First-principles data

r²SCAN run on TiIrO4 [Pmmm] finished: ΔHf = -2.09 eV atom⁻¹
MGGAC run on FeCo3Al2 [P4/mmm], uniaxial strain ∥ [001]: +0.5% (remark: doubtful) finished: near-EF spin polarization = 32.38 %
PET-OMat-S (machine-learned potential) run on Cr2RhCu [P4/mmm] finished: volume = 12.3 Å³/atom
LDA run on VCrP [P-62m] finished: density of states within about 0.2 eV of the Fermi energy = 0.969 states/eV per atom
PBEsol run on HfPdNi2Si4 [Pm], uniaxial strain ∥ [001]: -2.4% finished: volume = 13.5 Å³/atom
PET-OMAD-S (machine-learned potential) run on IrRu5 [Cmmm], -3% biaxial strain in the (001) plane finished: E_strained − E_unstrained = 51.19 meV atom⁻¹, average in-plane stress (σxx + σyy)/2 (tensile > 0) = -21.31 GPa
HSE06 run on WCo3Si4 [R3] finished: volume = 11.8 Å³/atom
PBEsol run on Nb3VCr2Co2 [Cmcm] finished: volume = 13.4 Å³/atom
r²SCAN+rVV10 run on C2H8N6NiS2 [P21/c] finished: volume = 9.7 Å³/atom; vs measured: volume 10.35 Å³/atom (293 K, diffraction)
MS0 run on MgHf4N5 [I4/m] finished: calculated VBM–CBM gap = 0.00 eV
LDA run on Mg2CuScS4 [Pmm2] (remark: doubtful: it includes the strain energy of another functional's geometry) finished: ΔE vs. I-42m order = 48.29 meV atom⁻¹
rSCAN run on Mo3Sb7 [Im-3m], +2% uniaxial strain along [001] finished: density of states within about 0.4 eV of the Fermi energy = 0.791 states/eV per atom
EV93 run on C6H5BrN2 [P-1], at a pressure of 4 GPa (remark: doubtful) finished: harmonic average of the effective mass of holes over crystal directions = 6.136 m_e
PBEsol run on Ta5Cr4 [I4/mmm] finished: volume = 14.8 Å³/atom
MACE-MPA-0 (machine-learned potential) run on La2Rh4CoBi3 [P-4m2] finished: lowest zone-center optical phonon frequency (negative if imaginary) = 34.58 1/cm
TM run on BaNi3 [R-3m] finished: density of states within about 0.2 eV of the Fermi energy = 0.894 states/eV per atom, Fermi-surface average of vF = 2.881 10⁵ m/s